{"compound": "NaCl-type ScSe", "system": "substitutional Nb on the Sc site, 1/16 substitution", "method": "DFT-r2SCAN", "lattice parameter a [angstrom]": 5.460, "mean distance between the dopant and its 6 nearest neighbours [angstrom]": 2.788, "relative change in volume per atom [%]": -0.072}
{"compound": "NbCrCo", "space_group": "Amm2", "method": "DFT-r2SCAN", "lattice parameter a [angstrom]": 7.984, "b lattice parameter [angstrom]": 4.794, "cell length c [angstrom]": 8.162}
{"compound": "RhPt2Cu8", "space_group": "C2/m", "method": "DFT-r2SCAN", "lattice parameter a [angstrom]": 13.17, "b lattice parameter [angstrom]": 3.747, "cell length c [angstrom]": 5.760, "mass per unit volume [g/cm3]": 12.11, "mean nearest-neighbor separation [angstrom]": 2.536, "angle between the a and c axes of the conventional cell [deg]": 104.9}
{"compound": "YbBi2O4I", "space_group": "P4/mmm", "system": "S substituting for O, 1 in 16", "method": "DFT-r2SCAN", "lattice parameter a [angstrom]": 3.945, "cell length c [angstrom]": 9.742, "mean distance between the dopant and its 4 nearest neighbours [angstrom]": 2.573, "relative change in volume per atom [%]": 3.091}
{"compound": "HfVS2Se2", "system": "two-dimensional (2D) nanosheet", "method": "DFT-r2SCAN", "lattice parameter a [angstrom]": 3.534, "b lattice parameter [angstrom]": 6.146, "z_max − z_min of the atomic positions [angstrom]": 3.117}
{"compound": "tetragonal ZrO2", "method": "DFT-HSE06", "lattice parameter a [angstrom]": 3.591, "cell length c [angstrom]": 5.198, "lab value": "a = 3.596, c = 5.177 Å (diffraction)"}
{"compound": "Ba2Zn4In3Sn", "space_group": "C222", "method": "DFT-r2SCAN", "lattice parameter a [angstrom]": 6.639, "b lattice parameter [angstrom]": 6.647, "cell length c [angstrom]": 11.57}
{"compound": "MnBiVO5", "space_group": "P1", "system": "substitutional Cu on the Mn site, 1/4 substitution", "method": "DFT-HSE06", "lattice parameter a [angstrom]": 5.324, "b lattice parameter [angstrom]": 7.070, "cell length c [angstrom]": 7.022, "mean distance between the dopant and its 6 nearest neighbours [angstrom]": 2.145, "relative change in volume per atom [%]": -0.243}
{"compound": "RhAl3S6", "space_group": "R-3", "method": "DFT-HSE06", "lattice parameter a [angstrom]": 5.983, "cell length c [angstrom]": 16.84, "mass per unit volume [g/cm3]": 3.591, "mean nearest-neighbor separation [angstrom]": 2.377, "closest atom–atom distance [angstrom]": 2.373}
{"compound": "SnTi3O7", "space_group": "P2_1/m", "system": "substitutional Ag on the Sn site, 1/4 substitution", "method": "DFT-r2SCAN", "lattice parameter a [angstrom]": 6.565, "b lattice parameter [angstrom]": 3.753, "cell length c [angstrom]": 10.74, "mean distance between the dopant and its 5 nearest neighbours [angstrom]": 2.531, "relative change in volume per atom [%]": -0.518}
{"compound": "NbRhCuIn", "space_group": "F-43m", "system": "substitutional Hf on the Nb site, 1/8 substitution", "method": "DFT-r2SCAN", "lattice parameter a [angstrom]": 6.333, "mean distance between the dopant and its 8 nearest neighbours [angstrom]": 2.783, "relative change in volume per atom [%]": 0.589}
{"compound": "In2Ga4As5Sb", "space_group": "C2", "system": "P substituting for As (site 1 of 3), 1 in 10", "method": "DFT-r2SCAN", "lattice parameter a [angstrom]": 17.54, "b lattice parameter [angstrom]": 5.890, "cell length c [angstrom]": 5.877, "mean distance between the dopant and its 4 nearest neighbours [angstrom]": 2.464, "relative change in volume per atom [%]": -0.917}